Simulation summary

Calculations on Hf1 Lu1 O6 Sb1 in P312, trigonal (lattice parameters set to LaHfSbO6 values) with DFT (r2SCAN) yield a lowest zone-center optical phonon frequency (negative if imaginary) of 73.24 cm⁻¹, a mean electronic dielectric constant ε∞ of 3.872, an isotropically averaged refractive index n(λ → ∞) of 1.968 and an optical birefringence (extraordinary minus ordinary) of -0.144. Calculations on ordered ZnSe0.8Te0.2 in C2/m, monoclinic with DFT (r2SCAN) yield a formation energy from the elements of -0.47 eV atom⁻¹. Calculations on Tl3VS4 (thallium vanadium sulfide) in I-43m, cubic with DFT (r2SCAN) yield a volume per atom of 27.3 Å^3/atom. Experimentally, Tl3VS4 (I-43m) has a volume of 26.41 Å³/atom (diffraction). With r²SCAN+D3(BJ)-ATM+SOC, we obtain for H1 K1 S1 Zn1 in R-3m, rhombohedral an electron effective mass m* of 0.27 mₑ. Calculations on TiNi2Ga intermetallic in P4/mmm, tetragonal with vdW-DF-C09 yield a formation energy from the elements of -0.44 eV atom⁻¹. In experiments on TiNi2Ga (Fm-3m), the formation enthalpy is -170 kJ/mol (give or take 0.023, by high-temperature direct reaction calorimetry). Calculations on Ca4AuCu intermetallic in I422, tetragonal ((001) in-plane biaxial strain of -1%) with SevenNet-0 (machine-learned potential) yield a strain energy of 1.126 meV atom⁻¹ and a direction-averaged in-plane stress σip (positive for tension) of -0.628 GPa. With DFT (PBEsol), we obtain for zirconium niobium carbide (ZrNb2C2) in R-3m, rhombohedral an elastic constant C33 of 441.5 GPa, an elastic constant C44 of 109.5 GPa, a free-carrier plasma energy averaged over all directions of 3.277 eV, a free-carrier plasma energy in the ab plane of 3.420 eV, a Drude plasma energy ħω_p along the c axis of 2.970 eV and an orientationally averaged ρλ figure of merit of 23.41 10⁻¹⁶ Ω m². With CHGNet 0.3.0 (machine-learned potential), we obtain for sodium manganese hydride (Na3MnH6) in R-3, rhombohedral ((11-20) biaxial strain, ε∥ = -3.6%, ε⊥ = 0) a strain energy of 6.264 meV atom⁻¹ and a direction-averaged in-plane stress σip (positive for tension) of -2.943 GPa. Calculations on WCrMo intermetallic in Fmm2, orthorhombic with rev-vdW-DF2 (remark: doubtful: it includes the strain energy of another functional's geometry) yield an excess enthalpy over a mechanical mixture of I4/mmm WCr2 and I4/mmm WMo2 of 36.30 meV atom⁻¹. With rev-vdW-DF2, we obtain for r-BN in R3m (at 2 GPa) a theoretical minimum vertical band gap of 4.725 eV. Measurements on BN (hexagonal (h-BN), P63/mmc) find a smallest direct gap of 6.4 eV (film, 300 K, photocurrent spectroscopy). Calculations on CoMn8 intermetallic in I4/mmm, tetragonal (lattice parameters set to CoNi8 values) with vdW-DF2 yield a DOS near EF (about ±0.2 eV) of 1.731 states/eV per atom, a spin polarisation near the Fermi level of 15.47 % and a largest local magnetic moment (spin contribution) of 0.521 μB. With WC, we obtain for AlSnCu intermetallic in Ima2, orthorhombic a bulk modulus of 91 GPa. Calculations on thortveitite (scandium disilicate) in C2/m, monoclinic ((100) in-plane biaxial strain of -1.5%) with DD-RSH-CAM yield a theoretical band-gap energy of 8.85 eV. With HSEsol, we obtain for cesium tantalum arsenide (CsTaAs2) in I-42d, tetragonal a volume per atom of 37.0 Å^3/atom. With DD-r²SCANH, we obtain for Al2 As2 Ga1 P1 in I-4m2, tetragonal (uniaxial [001] strain of -1%) a theoretical band-gap energy of 2.19 eV. Calculations on SrLa3Zn2 intermetallic in P4/mmm, tetragonal with hybrid DFT (HSE06) (remark: doubtful: it includes the strain energy of another functional's geometry) yield a formation energy from the elements of -0.19 eV atom⁻¹.